First-principles data

r²SCAN predicts that TlBaLaCuO5 (C2) has a formation energy of -2.10 eV per atom. r2SCAN+rVV10 gives VOF2·H2O (Cm) a formation energy of -2.16 eV per atom. GGA-PBE predicts that NiMnCl4 (Imma) has a formation energy of -0.87 eV per atom. r²SCAN gives NiCu2Zn (I-4m2) a formation energy of -0.10 eV per atom. r2SCAN+D4 gives (SF3)(SOF2)(SO3F) (P1) a formation energy of -1.56 eV per atom. r²SCAN gives Ca2Co3Ge5 (C2/c) a formation energy of -0.36 eV per atom. r2SCAN+D4 gives ScZr3Cl4 (R-3m) a formation energy of -1.63 eV per atom. r²SCAN gives Ba5As2Te2 (C2/m) a formation energy of -1.63 eV per atom. r²SCAN gives Cu4TiSe4 (P-43m) a formation energy of -0.58 eV per atom. r²SCAN predicts that NbCoGe (Pnma) has a formation energy of -0.42 eV per atom. HSEsol gives Tl2TeS2 (Cmc2_1) a formation energy of -0.21 eV per atom. GGA-PBE predicts that inverse spinel Mn2FeO4 (Imma) has a formation energy of -1.46 eV per atom. r²SCAN predicts that PON (I-4m2) has a formation energy of -1.28 eV per atom. As measured, PON (alloy, I-42d) has a formation enthalpy of -371.7 kJ/mol (298 K, high-temperature solution calorimetry in sodium molybdate melt). r²SCAN gives CaMnAs2 (P4/nmm) a formation energy of -0.88 eV per atom. r²SCAN gives Fe3PdB (Pm-3m) a formation energy of 0.12 eV per atom. r²SCAN gives orthorhombic potassium chlorate(VII) a formation energy of -0.74 eV per atom. Measurements on KClO4 (Pnma) find a formation enthalpy of -432.8 kJ/mol (298.15 K, evaluated thermochemical table).